As measured, FeSi (P213) has a highest zone-centre phonon of 454 cm⁻¹ (cubic B20, single crystal, 4 K, far-infrared reflectivity). With GGA-PBEsol, we obtain for epsilon-FeSi (remark: without LO-TO splitting) a highest zone-center phonon of 482 cm-1.